DFT results

We ran r2SCAN+rVV10 on the (001) surface of Hg2ScIn3Sn2S12 in Imm2 and found that its surface energy is 0.41 J/m².
We ran DFT-r2SCAN on La3Pd4Zn7 in C2/m and found that its density is 8.06 g/cm³, its energy above competing phases is 19 meV/atom, its cohesive energy is 3.36 eV/atom and its states at Fermi level is 0.52 per eV per atom.
We ran DFT-r2SCAN on Y2Pd6B in R-3m and found that its net magnetic moment is 0.00 μB per atom.
When the (310) facet of PbSn3Te4 in Pm-3m is calculated with r2SCAN+rVV10, the surface energy is 0.37 J/m².
We ran DFT-r2SCAN on hexagonal epsilon-NbN and found that its volume is 10.9 Å³ per atom. In experiments on NbN (Fm-3m), the volume is 10.50 Å³/atom (diffraction).
We ran HSE06+D3 on CsLiZn3Al2Te7 in P2221 and found that its calculated least direct gap is 1.62 eV, its calculated band gap with spin-orbit coupling is 1.34 eV, its density is 5.15 g/cm³ and its energy above competing phases is 41 meV/atom.
When the (130) facet of La3CSb in Cmmm is calculated with DFT-r2SCAN, the surface energy is 0.66 J/m².
When VRe2C2 in P63/mmc is calculated with DFT-r2SCAN, the calculated band gap is 0.00 eV.
When ZnSnP2 in Cm is calculated with DFT-r2SCAN, the electronic permittivity by r2SCAN is 10.81. Experiment gives ZnSnP2 (disordered zincblende, F-43m) an electronic permittivity of 8.3 (300 K).
When Dy3InSe6 in Pnnm (gap: HSE06, wavelength: 589, thickness: 500) is calculated with r2SCAN with independent particles and HSE06's gap, at long wavelengths, the long-wave refractive index by independent particles is 2.92 and the long-wave birefringence by independent particles is 0.122.
When MgSc4Al6O16 in C2/m is calculated with DD-r2SCANH, the calculated band gap is 7.78 eV.
When ScMn2Co2Ni2Sb3 in I-4m2 is calculated with DFT-r2SCAN, the density is 7.77 g/cm³, the energy above competing phases is 67 meV/atom, the cohesive energy is 4.10 eV/atom and the states at Fermi level is 0.30 per eV per atom.
We ran DFT-HSE06 on Rb2Bi4O11 in C2/m and found that its calculated least direct gap is 1.73 eV.
When the (210) facet of AlW2O6 in P42/mnm is calculated with DFT-r2SCAN, the surface energy is 1.62 J/m².
We ran r2SCANh on NaScSe2 in R-3m and found that its volume is 22.9 Å³ per atom.
When monoclinic Pt3Si is calculated with DFT-r2SCAN, the volume is 14.9 Å³ per atom.
When Ca2Al2Ge2Te in P3m1 is calculated with r2SCANh, the calculated band gap is 0.53 eV.
When the (310) facet of RhPO4 in Imma is calculated with DFT-r2SCAN (remark: may be polar), the surface energy is 1.16 J/m².
When PbZrO4 in Cmmm is calculated with DFT-r2SCAN, the shear modulus is 75 GPa and the Young's modulus is 197 GPa.
We ran DFT-PBEsol on the (101) surface of LaNb3O9 in Pmma and found that its surface energy is 1.05 J/m².
When AgIn3Te2Se3 in P1 is calculated with QSGW with the vertex, the band gap by QSGW with the vertex is 1.46 eV and the least direct gap by QSGW with the vertex is 1.46 eV.
When the (001) facet of AcBiO2Te in I4mm is calculated with r2SCAN+rVV10 (remark: may be polar), the surface energy is 0.84 J/m².
When FeSi-type OsSi in P213 (elements: metals) is calculated with DFT-r2SCAN, the energy of the cheapest swap of two unlike atoms is 1.91 eV.
When Li13Zn11N12 in P1 is calculated with DFT-PBEsol, the volume is 9.4 Å³ per atom.